Calculated properties

Q: What does HISS give for YMgAl [Imma] (at the lattice parameters of CaMgAl)?
A: The D(E) averaged from about 0.2 eV below to about 0.2 eV above E$_{F}$ is 0.582 states/eV per atom.

Task: estimate the HSEsol result for Y$_{3}$Ga$_{5}$O$_{4}$ [C2].
Answer: cell volume per atom 17 Å3/atom

Task: estimate the HSE result for PbS$_{2}$ [Pnnm] (at the lattice parameters of PbSe$_{2}$).
Answer: theoretical minimum direct band gap 1.568 eV

Task: estimate the HSE06+D3(BJ) result for ZrPt2S2Se4 [P3m1].
Answer: theoretical bandgap energy 0.0 eV

Q: What does HSE give for ZnN [F-43m] (on the lattice of CoN)?
A: The D(E) averaged from about 0.2 eV below to about 0.2 eV above E$_{F}$ is 0.497 states/eV per atom and the average electron speed at the Fermi level is 6.597 10⁵ m/s.

Q: What does GGA-PBEsol give for ordered Mg$_{1.5}$Zn$_{0.5}$Ag [P4/mmm]?
A: The ΔH$_{f}$ is -0.2 eV per atom.

Q: What does HSE give for body-centered cubic Li?
A: The D(E) averaged from about 0.4 eV below to about 0.4 eV above E$_{F}$ is 0.408 states/eV per atom.

Q: What does PET-OMAD-S+D3(BJ) (machine-learned potential) give for HgF$_{2}$ [Pnma]?
A: The cell volume per atom is 13 Å3/atom.
Experiment gives HgF2 (Fm-3m) a volume of 14.17 Å³/atom (diffraction).

Task: estimate the PET-OMat-S (machine-learned potential) result for NbIrCo2 [P4/mmm] (-0.8% biaxial strain in the (110) plane).
Answer: lowest zone-center optical phonon frequency (negative if imaginary) 143.9 1/cm

Q: What does GGA-PBEsol give for Cs2NaLuCl6 double perovskite [Fm-3m]?
A: The cell volume per atom is 30 Å3/atom.

Task: estimate the HSE result for ordered Ru$_{2}$Ge$_{0.5}$Si$_{0.5}$ [P4/mmm].
Answer: D(E) averaged from about 0.2 eV below to about 0.2 eV above E$_{F}$ 0.906 states/eV per atom

Task: estimate the HSE result for InBNP [R3m] (at 5 GPa).
Answer: theoretical bandgap energy 1.0 eV

Task: estimate the PET-OMat-S+D3(BJ) (machine-learned potential) result for CsGaGeSeS3 [P1].
Answer: Hill-averaged shear modulus G$_{H}$ 12.79 GPa, Hill-averaged Young's modulus 32.73 GPa, Poisson's ratio (Hill) 0.279, longitudinal acoustic velocity (polycrystalline average) 3.385 km/s, polycrystalline transverse sound velocity 1.873 km/s and elastic Debye temperature θ$_{D}$ 201.5 K

Task: estimate the r²SCAN result for NaMnSb [P4/nmm] (remark: not the ground state).
Answer: net magnetization 1.7 μB/atom

Q: What does r²SCAN give for Ba4CaTe5 [I4/mmm] (on the lattice of Sr4CaTe5)?
A: The lowest zone-center optical phonon frequency (negative if imaginary) is 24.34 1/cm.

Task: estimate the HSEsol result for Hf$_{3}$Sn [Pm$\bar{3}$n].
Answer: cell volume per atom 21 Å3/atom

Task: estimate the PBEsol on HSE06 bands + spin-orbit coupling result for In$_{2}$BP$_{3}$ [I$\bar{4}$m2] ((001) plane strained biaxially by -1%).
Answer: isotropic average of the electron mobility at T = 300 K 157.0 cm2/V·s, average electron mobility μ$_{e}$ parallel to the strain plane at 300 K 201.7 cm2/V·s, electron mobility perpendicular to the strained plane at 300 K 67.60 cm2/V·s, hole mobility μ$_{h}$ at 300 K (averaged over directions) 288.1 cm2/V·s, ⟨μ$_{h}$⟩ in the strained plane (300 K) 286.7 cm2/V·s and μ$_{p}$ normal to the strained plane at 300 K 290.9 cm2/V·s

Q: What does BEEF-vdW give for Ti$_{4}$AsPS$_{4}$ [P2/m]?
A: The cell volume per atom is 19 Å3/atom.

Task: estimate the r²SCAN result for Co$_{4}$Ga$_{3}$Ge [P4/mmm] (-0.5% [110] uniaxial strain).
Answer: lowest zone-center optical phonon frequency (negative if imaginary) 69.69 1/cm

Task: estimate the GGA-PBEsol result for MgCd$_{2}$Te$_{3}$ [Cmc2$_{1}$] ([001] axis strained by -2.25%, remaining dimensions unchanged) (remark: without LO-TO splitting).
Answer: maximum zone-center phonon frequency (no LO-TO splitting) 254 1/cm

Task: estimate the MACE-MPA-0+D3(BJ) (machine-learned potential) result for InSeH [P1] (remark: doubtful).
Answer: cell volume per atom 25 Å3/atom

Q: What does r²SCAN give for ordered Cd$_{0.75}$Hg$_{0.25}$Te [R3m]?
A: The cell volume per atom is 35 Å3/atom.

Task: estimate the optB88-vdW result for HfNb$_{2}$Mo [P4/mmm] (applied [001]–[100] shear of +1.5%).
Answer: theoretical bandgap energy 0.0 eV

Q: What does PET-OMat-S+D3(BJ) (machine-learned potential) give for GaAl4N5 [Imm2]?
A: The bulk modulus B$_{0}$ is 195 GPa.

Q: What does GGA-PBEsol give for ZrPdAl [Imma]?
A: The frequency of the highest optical mode at Γ in the computed cell is 442.8 1/cm.

Task: estimate the WC result for Ca$_{3}$InO [Pm$\bar{3}$m] (at 6 GPa).
Answer: cell volume per atom 20 Å3/atom

Q: What does SOGGA give for YScO$_{3}$ [R3c]?
A: The cell volume per atom is 13 Å3/atom.

Q: What does BEEF-vdW give for HfNbTiN$_{3}$ [P312]?
A: The D(E) averaged from about 0.4 eV below to about 0.4 eV above E$_{F}$ is 0.544 states/eV per atom.

Q: What does HISS give for HfCu$_{3}$S$_{4}$ [P$\bar{4}$3m]?
A: The cell volume per atom is 22 Å3/atom.

Q: What does r²SCAN give for HfCdZn$_{4}$ [P4/mmm]?
A: The ρλ along the c-axis is 19.23 10⁻¹⁶ Ω m².

Q: What does GGA-PBEsol give for BaPdGe$_{3}$ [I4mm] (-1% [110] uniaxial strain) (remark: without LO-TO splitting)?
A: The maximum zone-center phonon frequency (no LO-TO splitting) is 207 1/cm.

Task: estimate the r²SCAN result for PbSn [R$\bar{3}$m].
Answer: volumetric mass density 6.990 g/cm³, ⟨d$_{NN}$⟩ 2.907 Å, length of lattice vector a 4.785 Å, c lattice constant 46.86 Å and mean Pb-site bond distance (CN = 4) 2.940 Å